Simulation summary

[PET-OMat-S (machine-learned potential)] L12 Ni₃Pd (space group #221): softest optical mode frequency at q = 0 (negative if unstable) = 164.1 cm⁻¹
[PBE] orthorhombic GeNa₂O₄Zn (space group #20) (remark: doubtful: it includes the strain energy of another functional's geometry): E_form = -1.68 eV atom⁻¹
[PBEsol] trigonal Al₃AsSb₂ (space group #156), +1.5% shear strain between [0001] and [1-100]: softest optical mode frequency at q = 0 (negative if unstable) = 44.09 cm⁻¹
[PBEsol] trigonal Al₃GaN₄ (space group #156): calculated bandgap energy = 3.14 eV [experiment: Al0.75Ga0.25N (alloy, wurtzite, P63mc): band gap = 5.25 eV (film, 300 K, deep-UV photoluminescence)]
[r2SCAN] monoclinic In₃N₈Sc₄Y (space group #6), +0.8% biaxial strain in the (001) plane (remark: doubtful): orientationally averaged effective hole mass (harmonic average) = 0.639 m₀
[PET-OMat-S (machine-learned potential)] orthorhombic NbP₂Ta (space group #25): E_form = -0.96 eV atom⁻¹
[r2SCAN] monoclinic GeO₇SiY₂ (space group #8): calculated minimum vertical band gap = 5.141 eV
[MACE-MPA-0 (machine-learned potential)] LaNi2Zn (space group P63/mmc): cell volume per atom = 16.6 Å3/atom
[PBEsol] hexagonal AuCuGa₂O₄ (space group #187): a = 2.988 angstrom, lattice constant c = 11.86 angstrom, theoretical density = 8.400 g cm⁻³, mean NN distance = 1.948 angstrom, minimum first-shell coordination distance d_min of Ga = 1.993 angstrom, longest Ga bond length in the first coordination shell = 1.999 angstrom
[PBEsol] orthorhombic CuLiS₂ (space group #58), -1.5% biaxial strain in the (010) plane: longest S bond length in the first coordination shell = 2.216 angstrom, out-of-plane strain normal to (010) = 1.471 %
[optB88-vdW] monoclinic Al₂CoNi (space group #8): E_form = -0.52 eV atom⁻¹
[PBE] Pb3SSe2 (space group P-3m1): softest optical mode frequency at q = 0 (negative if unstable) = 31.48 cm⁻¹
[PBEsol] orthorhombic titanium dioxide (space group #62), +0.75% shear strain between [100] and [001]: mean NN distance = 1.824 angstrom, minimum first-shell coordination distance d_min of O = 1.769 angstrom, longest O bond length in the first coordination shell = 1.976 angstrom
[PBE+D3(BJ)] WSe3 (space group P-421m), -1.6% biaxial strain in the (001) plane: a = 11.61 angstrom, lattice constant c = 3.877 angstrom, theoretical density = 5.348 g cm⁻³, mean NN distance = 2.310 angstrom, minimum first-shell coordination distance d_min of W = 2.267 angstrom, longest W bond length in the first coordination shell = 2.438 angstrom
[optB86b-vdW] orthorhombic CHfN₂Ti₂ (space group #44) (remark: doubtful: it includes the strain energy of another functional's geometry): E_form = -1.65 eV atom⁻¹
[PET-MAD-S 1.6 (machine-learned potential)] trigonal GeSi₃ (space group #156), at 1.5 GPa: cell volume per atom = 20.4 Å3/atom
[PBEsol] monoclinic CdMg₂O₃ (space group #12), +1.5% biaxial strain in the (100) plane: a = 13.45 angstrom, cell parameter along the b axis = 3.142 angstrom, lattice constant c = 6.356 angstrom, theoretical density = 5.331 g cm⁻³, mean NN distance = 2.120 angstrom, minimum first-shell coordination distance d_min of Cd = 2.246 angstrom
[PBE] Mg2SnSiO6 (space group R3): calculated bandgap energy = 3.42 eV
[PET-OMat-S (machine-learned potential)] bismuth telluride, ultrathin sheet: average in-plane Young's modulus of the sheet = 41.53 N/m
[PBE+D3(BJ)] InGa3Se4 (space group P3m1): conduction-band effective mass = 0.09 m₀
[PBE] orthorhombic Al₃AsP₂ (space group #44), +2.4% biaxial strain in the (001) plane: cell volume per atom = 22.3 Å3/atom
[HSE06@PBE] rhombohedral yttrium orthoaluminate (space group #155), -1% uniaxial strain along [0001]: calculated bandgap energy = 5.97 eV
[rigid-ion Morse (force field)] rhombohedral MgO₅Zn₄ (space group #160), +1.5% biaxial strain in the (0001) plane: cell volume per atom = 11.9 Å3/atom
[r2SCAN] monoclinic Fe₃Mn₂ (space group #12) (remark: doubtful: it includes the strain energy of another functional's geometry): E_form = 0.26 eV atom⁻¹
[r2SCAN] tetragonal Al₂BaHfO₆ (space group #123), at 5 GPa: ΔV/V0 = -2.267 %
[PET-OMat-S (machine-learned potential)] orthorhombic CNNbW (space group #25), +2.25% shear strain between [010] and [001]: elastic strain energy = 3.614 meV/atom, shear stress = 4.623 GPa
[r2SCAN] layered LiCoO2 (space group R-3m): elastic stiffness constant C33 = 242.3 GPa, elastic stiffness constant C44 = 67.40 GPa, Poisson's ratio (Voigt–Reuss–Hill average) = 0.242, vL (polycrystal) = 7.666 km/s, vt (polycrystal) = 4.472 km/s, ΘD (elastic) = 740.2 K [experiment: Poisson's ratio = 0.24 (pulse-echo ultrasound), longitudinal speed of sound = 6.961 km/s (polycrystal, 95% dense, ultrasonic pulse-echo), transverse speed of sound = 4.088 km/s (polycrystal, 95% dense, ultrasonic pulse-echo)]
[PBE+D3] SbB2As3 (space group P-3m1): calculated bandgap energy = 0.00 eV
[PBEsol] tetragonal NbO₆Sr₂Ti (space group #123), +1% biaxial strain in the (001) plane: DOS within ~0.2 eV of EF = 0.195 states/eV per atom, elastic strain energy = 2.831 meV/atom, average of the two in-plane principal stresses (tension taken as positive) = 3.927 GPa
[rev-vdW-DF2] RuO4 (space group C2/c), +1.5% biaxial strain in the (100) plane (remark: doubtful): orientationally averaged effective hole mass (harmonic average) = 4.351 m₀
[r2SCAN] perovskite BiO₃Sr, +4.5% biaxial strain in the (001) plane, other dimensions held (remark: doubtful): orientationally averaged effective hole mass (harmonic average) = 0.979 m₀, elastic strain energy = 50.11 meV/atom
[PET-OMat-S (machine-learned potential)] tetragonal AlC₂PbY₆ (space group #123), -2% biaxial strain in the (001) plane: cell volume per atom = 22.7 Å3/atom